Calculated properties

| Formula | Space group | Method | Remark | Volume per atom [Å³/atom] | expt. |
|---|---|---|---|---|---|
| Be2Zr | Cmmm | PBEsol | - | 13 | - |
| InLaMgSr | F-43m, #216 | PET-OMAD-S (machine-learned potential) | - | 31 | - |
| ordered W0.25Mo0.75SeTe | Cm, #8 | PET-OMat-S+D3(BJ) (machine-learned potential) | - | 22 | - |
| Pd2OCl2 | I41/amd, #141 | PBEsol | - | 20 | - |
| NiCrP | Pnma, #62 | PBEsol | not the ground state | 11 | - |
| Y3RhAl3Ge2 | P-62m | r2SCAN | - | 20 | - |
| SrCuO2 | Cmcm | r²SCAN+D3(BJ)-ATM | - | 14 | - |
| HfSc3LuN4 | Cm, #8 | r2SCAN | - | 13 | - |
| SnC5Si2 | I-4, #82 | GFN1-xTB (tight binding) | - | 10 | - |
| ordered Hf0.75Zr0.25O2 | I-42m, #121 | WC | - | 11 | - |
| orthorhombic RuB2 | - | r2SCAN | - | 9 | volume = 8.97 Å³/atom (diffraction) |
| Ni4Fe | C2/m, #12 | PBEsol | - | 11 | - |
| ordered Ta0.6Nb0.4C | Immm, #71 | MACE-MPA-0 (machine-learned potential) | - | 11 | - |
| NiBi2Ba2Te2O12 | R-3, #148 | PBEsol | - | 13 | - |
| Fe2SiGe | P4/mmm | MACE-MPA-0 (machine-learned potential) | - | 11 | - |
| Pt3Co | Pmmm, #47 | PBEsol | - | 14 | Pt3Co (Pm-3m): volume = 14.06 Å³/atom (diffraction) |